We ran LDA on a Si-for-Sb substitution (Si$_\text{Sb}$) in Ga$_{5}$AlP$_{4}$Sb$_{2}$ (#25) (1 in 8) and found that its calculated widest DOS gap near the Fermi level E$_{F}$ is 0.244 eV and its calculated highest occupied to lowest unoccupied eigenvalue gap is 0.000 eV.
When a Se-for-O substitution (Se$_\text{O}$) in Sr$_{2}$Bi$_{2}$O$_{2}$S$_{3}$ (#12) (1 in 6) is calculated with GGA-PBEsol, the calculated widest DOS gap near the Fermi level E$_{F}$ is 1.502 eV and the calculated highest occupied to lowest unoccupied eigenvalue gap is 1.502 eV.
We ran LMBJ on Bi substituting for Te (site 2 of 3) in HgZn5Se3Te3 (Cm) (1 in 9) and found that its calculated widest DOS gap near the Fermi level E$_{F}$ is 0.965 eV and its calculated highest occupied to lowest unoccupied eigenvalue gap is 0.000 eV.
We ran r²SCAN on a neutral H interstitial in ScAl4N5 (Cm) (50-atom cell) and found that its calculated widest DOS gap near the Fermi level E$_{F}$ is 3.394 eV and its calculated highest occupied to lowest unoccupied eigenvalue gap is 0.000 eV. As measured, Sc0.20Al0.80N (wurtzite, P63mc) has a band gap of 5.4 eV (film, optical absorption).
We ran HSE06 on a neutral Cu interstitial in Cd3Hg3S2Te4 (Pm) (24-atom cell) and found that its calculated widest DOS gap near the Fermi level E$_{F}$ is 0.365 eV and its calculated highest occupied to lowest unoccupied eigenvalue gap is 0.000 eV.
When Mg substituting for Cd (site 1 of 2) in Cd2Zn5S7 (Cm) (1 in 4) is calculated with r2SCAN50, the calculated widest DOS gap near the Fermi level E$_{F}$ is 5.688 eV and the calculated highest occupied to lowest unoccupied eigenvalue gap is 5.688 eV.
When a Zn-for-Li substitution (Zn$_\text{Li}$) in LiBaSb (#194) (1 in 8) is calculated with MS1 (remark: doubtful: the moment doesn't fit the electron count, so bands are partly filled on this k-mesh), the calculated widest DOS gap near the Fermi level E$_{F}$ is 0.449 eV and the calculated highest occupied to lowest unoccupied eigenvalue gap is 0.000 eV.
We ran DD-RSH-CAM on Br substituting for O in cubic Sc2O3 (Ia-3) (1 in 24) and found that its calculated widest DOS gap near the Fermi level E$_{F}$ is 4.216 eV, its calculated highest occupied to lowest unoccupied eigenvalue gap is 2.557 eV, its total spin moment per cell is 1 Bohr magnetons and its maximum local spin moment is 0.148 Bohr magnetons. When undoped Sc2O3 (Ia-3) is measured, the band gap is 6.0 eV (approximate).